Simulation summary

Co$_{2}$MnGa$_{0.5}$Sb$_{0.5}$ (space group Fm$\bar{3}$m), statistically disordered mixed crystal by r2SCAN meta-GGA => volume per atom 12 Å³ per atom
Ti4TaC4 (space group I4/m) by r2SCAN meta-GGA => volume per atom 11 Å³ per atom
MnGeCl$_{4}$ (space group C2/m) by r2SCAN+U+rVV10 => volume per atom 24 Å³ per atom
Nb0.5Cr0.5 (space group Im-3m), random alloy by r2SCAN meta-GGA => volume per atom 16 Å³ per atom
zircon-type dysprosium chromate by r2SCAN meta-GGA => volume per atom 13 Å³ per atom [measured: volume = 13.34 Å³/atom (diffraction)]
Co$_{0.733}$Rh$_{0.267}$Ga (space group Pm$\bar{3}$m), statistically disordered mixed crystal by r2SCAN meta-GGA => volume per atom 12 Å³ per atom
Ba$_{2}$LaBiO$_{6}$ (space group C2/m) by r2SCAN meta-GGA => volume per atom 17 Å³ per atom
zircon-type yttrium arsenate by r2SCAN meta-GGA => volume per atom 13 Å³ per atom [measured: volume = 12.40 Å³/atom (diffraction)]